First-principles data

r2SCAN gives Cs5UO6 (No. 12) an atomic volume of 24.0 Å³ per atom. r2SCAN+rVV10 predicts that TlPbO2Br (No. 11) has an atomic volume of 21.1 Å³ per atom. r2SCAN predicts that Ti2Co (Cmcm) has an atomic volume of 14.4 Å³ per atom. As measured, Ti2Co (Fd-3m) has a volume of 12.70 Å³/atom (diffraction). r2SCAN predicts that Sb4O7 (No. 2) has an atomic volume of 14.9 Å³ per atom.